Computed values

PtNiF6 (space group No. 148) by r²SCAN → volume 12 Å³ per atom; vs experiment: volume 12.00 Å³/atom (diffraction)
PdBaP (space group No. 194) by GGA-PBEsol → volume 23 Å³ per atom
Mn2YbSb2 (space group No. 164) by MACE-MPA-0 (machine-learned potential) (remark: not the ground state) → volume 25 Å³ per atom; vs experiment: volume 26.35 Å³/atom (diffraction)
AlTlZnS4 (space group No. 82) by PET-OMAD-S (machine-learned potential) → volume 22 Å³ per atom
Cd2Y (space group No. 191) by PET-OMAD-S (machine-learned potential) → volume 23 Å³ per atom; vs experiment: Cd2Y (P-3m1): volume 24.09 Å³/atom (diffraction)
SiAsS (space group No. 2), +2.4% strain applied along the [100] axis by r²SCAN+D3(BJ) → volume 23 Å³ per atom
Ru2Ge3 (space group P-4c2), at 6 GPa by GGA-PBEsol → volume 15 Å³ per atom; vs experiment: Ru2Ge3 (P-4c2) at ambient pressure: volume 14.76 Å³/atom (diffraction)
InPdTi6 (space group No. 200) by PET-MAD-S 1.6 (machine-learned potential) → volume 17 Å³ per atom